BEEF-vdW predicts that rhombohedral LiBaB₉O₁₅ (space group R3̄c) has a unit-cell edge length a of 11.173 Å and a unit-cell parameter c of 17.198 Å. Measurements on it find a = 10.964, c = 17.033 Å (293 K, diffraction). r2SCAN+rVV10 predicts that NaBaP3O9 (space group P212121) has a unit-cell edge length a of 5.698 Å, a b of 11.010 Å and a unit-cell parameter c of 12.233 Å. Experimentally, it has a = 5.785, b = 11.055, c = 12.278 Å (diffraction, on the paper's own axes). B3LYP gives monoclinic Rb₃Ta₂AsS₁₁ (space group Cc) a unit-cell edge length a of 14.996 Å, a b of 13.725 Å, a unit-cell parameter c of 10.118 Å and an interaxial angle β of 97.83 °. revPBE gives sulvanite Cu3NbS4 (space group P-43m) a unit-cell edge length a of 5.615 Å. In the lab, it shows a = 5.501 Å (powder XRD). r2SCAN gives hexagonal La₃CuGeSe₇ (space group P6₃) a unit-cell edge length a of 10.784 Å and a unit-cell parameter c of 6.198 Å. As measured, it has a = 10.62 Å (hexagonal). rVV10 gives D022 TaAl₃ (space group I4/mmm) a unit-cell edge length a of 3.862 Å and a unit-cell parameter c of 8.582 Å. Measurements on TaAl3 (I4/mmm) find a = 3.85 Å (TiAl3 type (DO22)). revTPSS gives face-centered cubic Pb a unit-cell edge length a of 4.940 Å. In the lab, it shows a = 4.95 Å (fcc (A1), 293 K, 99.999% purity, X-ray diffraction). r2SCAN predicts that pyrite-type OsTe₂ has a unit-cell edge length a of 6.437 Å. As measured, OsTe2 (Pa-3) has a = 6.37 Å (C2 (pyrite type)).